| crystal | symmetry | system | method | remark | theoretical VBM–CBM gap [eV] | experimental value |
|---|---|---|---|---|---|---|
| SnPbSSe | #166 | - | r²SCAN | doubtful: the gap is so narrow that the bands may be crossed or inverted | 0.09 | - |
| CdTlNaS2 | #12 | - | GW (G0W0 from HSE06) | - | 2.31 | - |
| strontium disulfide | #140 | 1.5 GPa | HSE12 | - | 2.74 | SrS2 (C2/c): band gap = 2.47 eV (nanostructure, diffuse reflectance) |
| Ba3Y2S6 | I4/mmm | - | DD-r2SCANH | - | 3.21 | - |